Computed values

## CrCoFe6 in I4/mmm
DFT-LDA results
remark: doubtful
atomic volume: 10 Å³ per atom

## Sr2UCdO6 in Fm-3m
PBEsol+U results
calculated direct band gap: 2.912 eV

## TaW5Re in Fmm2
HSE06 hybrid DFT results
DOS near EF (about ±0.2 eV): 0.430 states/eV per atom

## murdochite-type Mg6MnO8, +1% uniaxial strain along [001], other dimensions held
HSE06 hybrid DFT results
maximum spin magnetic moment on a single atom: 2.984 μB

## delafossite CuAlO2 in R-3m, +1% uniaxial strain along [1-100]
HSE06 hybrid DFT results
atomic volume: 10 Å³ per atom
expt.: unstrained CuAlO2 (R-3m): volume 10.04 Å³/atom (diffraction)

## CrAu2 in Pnma
r2SCAN meta-GGA results
remark: not the ground state
DOS near EF (about ±0.4 eV): 0.549 states/eV per atom
spin polarisation near the Fermi level: 42.86 %
isotropic shear modulus μ (Hill approximation): 32.96 GPa
E_Hill: 90.89 GPa
maximum spin magnetic moment on a single atom: 3.924 μB
Poisson's ratio from the Hill-averaged bulk and shear moduli: 0.379

## SrCuMg2F8 in Cmmm
r2SCAN meta-GGA results
calculated energy band gap: 1.1 eV

## Pt4Mn3Fe in I4/mmm
r2SCAN meta-GGA results
remark: not the ground state
formation energy from the elements: -0.6 eV/atom

## Sc2SbPO6 in R3m
DFT (PBEsol) results
bulk modulus B: 90 GPa

## C14H12N2S4 in P-1, at 2 GPa
DFT-LDA results
directionally averaged hole effective mass (harmonic mean): 3.280 m_e

## Sn4Pb2STe5 in P3m1, +1.5% uniaxial strain along [11-20]
r2SCAN meta-GGA results
atomic volume: 33 Å³ per atom

## CrWPt6 in P-6m2
HSE06 hybrid DFT results
net magnetic moment μ: 0.5 Bohr magnetons per atom